Calculated properties

Q: What does r2SCAN meta-GGA give for In5AsSb4 (R3m) (remark: without LO-TO splitting)?
A: The top optical phonon is 207 cm⁻¹.

Task: estimate the r²SCAN+rVV10 result for Hf3Se4Te2 (P-3m1) (remark: without LO-TO splitting).
Answer: top optical phonon 221 cm⁻¹

Q: What does PET-MAD-S 1.6 (machine-learned potential) give for CdSn4Se5 (I4/m) (remark: without LO-TO splitting)?
A: The top optical phonon is 142 cm⁻¹.

Task: estimate the DFT (PBEsol) result for TiTa5C6 (P-3m1) (remark: without LO-TO splitting).
Answer: top optical phonon 690 cm⁻¹

Task: estimate the DFT (PBEsol) result for Ga2AlAsSb2 (P3m1) (+2.25% uniaxial strain along [0001]) (remark: without LO-TO splitting).
Answer: top optical phonon 317 cm⁻¹

Q: What does DFT (PBEsol) give for HgGa4Sb4Te (R3m) (+2% uniaxial strain along [11-20]) (remark: without LO-TO splitting)?
A: The top optical phonon is 214 cm⁻¹.

Task: estimate the SevenNet-l3i5+D3(BJ) (machine-learned potential) result for Ga2SeS (R3m) (uniaxial strain ∥ [1-100]: -0.5%) (remark: without LO-TO splitting).
Answer: top optical phonon 315 cm⁻¹
In the lab, unstrained GaSe0.5S0.5 (alloy, layered hexagonal, P63/mmc) shows a highest zone-centre phonon of 340 cm⁻¹ (Raman spectroscopy).

Task: estimate the PET-OMat-S (machine-learned potential) result for TaNbP2 (Pmm2) (+1.5% biaxial strain in the (010) plane) (remark: without LO-TO splitting).
Answer: top optical phonon 379 cm⁻¹

Q: What does rev-vdW-DF2 give for GeAlSbSe (P3m1) (remark: without LO-TO splitting)?
A: The top optical phonon is 380 cm⁻¹.

Q: What does PET-OMat-S (machine-learned potential) give for Pt5In (P-62m) (-1.6% biaxial strain in the (0001) plane) (remark: without LO-TO splitting)?
A: The top optical phonon is 175 cm⁻¹.

Task: estimate the DFT (PBEsol) result for BaSr3Ni4Si4 (I4mm) (P = 2 GPa) (remark: without LO-TO splitting).
Answer: top optical phonon 364 cm⁻¹

Task: estimate the DFT (PBEsol) result for Sn2CGe (P3m1) (remark: without LO-TO splitting).
Answer: top optical phonon 551 cm⁻¹

Task: estimate the Stillinger-Weber (force field) result for β-HgS (uniaxial strain ∥ [001]: +0.5%) (remark: without LO-TO splitting).
Answer: top optical phonon 349 cm⁻¹
Experimentally, HgS (F-43m) has a highest zone-centre phonon of 177 cm⁻¹ (film, optical spectra).

Q: What does r2SCAN meta-GGA give for Rb4MgP2 (R-3m) (remark: without LO-TO splitting)?
A: The top optical phonon is 473 cm⁻¹.

Task: estimate the rVV10 result for Zr2PtS4Se2 (C2/m) (remark: without LO-TO splitting).
Answer: top optical phonon 309 cm⁻¹

Task: estimate the DFT (PBEsol) result for Ni2B (I4/mcm) (+2% isotropic strain within the (001) plane) (remark: without LO-TO splitting).
Answer: top optical phonon 464 cm⁻¹

Task: estimate the rev-vdW-DF2 result for SnBr4 (I-42m) (remark: without LO-TO splitting).
Answer: top optical phonon 255 cm⁻¹

Task: estimate the HSE06 hybrid DFT result for BaMgTe2 (Cmcm) (remark: without LO-TO splitting).
Answer: top optical phonon 283 cm⁻¹

Task: estimate the DFT (PBEsol) result for Nb5In (P-62m) (remark: without LO-TO splitting).
Answer: top optical phonon 227 cm⁻¹

Q: What does r2SCAN meta-GGA give for ScCo2Sn (Fm-3m) (remark: without LO-TO splitting)?
A: The top optical phonon is 264 cm⁻¹.

Q: What does SevenNet-0 (machine-learned potential) give for ScPdAg (P63/mmc) (remark: without LO-TO splitting)?
A: The top optical phonon is 171 cm⁻¹.

Q: What does DFT-LDA give for TiS3 (Cmcm) (+1.5% biaxial strain parallel to (010), zero out-of-plane strain) (remark: without LO-TO splitting)?
A: The top optical phonon is 548 cm⁻¹.
Experiment gives unstrained TiS3 (monoclinic, P21/m) a highest zone-centre phonon of 556 cm⁻¹ (300 K, Raman spectroscopy).

Q: What does r2SCAN meta-GGA give for LiAuS (Cmcm) (remark: doubtful: it relaxed to a cell whose proportions differ from the given one's by over 8%; without LO-TO splitting)?
A: The top optical phonon is 392 cm⁻¹.

Task: estimate the HISS result for BaO (P6_3/mmc) (remark: without LO-TO splitting).
Answer: top optical phonon 261 cm⁻¹
In experiments on BaO (Fm-3m), the highest zone-centre phonon is 146 cm⁻¹ (infrared TO mode).

Q: What does HISS give for TiTaCu (P4/nmm) (P = 9 GPa) (remark: without LO-TO splitting)?
A: The top optical phonon is 281 cm⁻¹.

Q: What does HSE06 hybrid DFT give for Cu2In (Cmcm) (+0.5% isotropic strain within the (001) plane) (remark: without LO-TO splitting)?
A: The top optical phonon is 204 cm⁻¹.

Task: estimate the PET-OMat-S (machine-learned potential) result for InPdAu6 (I4/mmm) (remark: without LO-TO splitting).
Answer: top optical phonon 141 cm⁻¹

Q: What does r2SCAN meta-GGA give for Al3PAsSb (P3m1) (+1.6% isotropic strain within the (11-20) plane) (remark: without LO-TO splitting)?
A: The top optical phonon is 418 cm⁻¹.

Q: What does r2SCAN meta-GGA give for Rb4I3BrF4 (Amm2) (uniaxial strain ∥ [001]: +1.5%) (remark: without LO-TO splitting)?
A: The top optical phonon is 254 cm⁻¹.

Task: estimate the DFT (PBEsol) result for PdHgS2 (P3m1) (remark: without LO-TO splitting).
Answer: top optical phonon 294 cm⁻¹

Task: estimate the HSE06 hybrid DFT result for L12 Ni3Pd (remark: without LO-TO splitting).
Answer: top optical phonon 239 cm⁻¹

Task: estimate the MACE-MPA-0 (machine-learned potential) result for Ba3OSe2 (P-3m1) (remark: without LO-TO splitting).
Answer: top optical phonon 273 cm⁻¹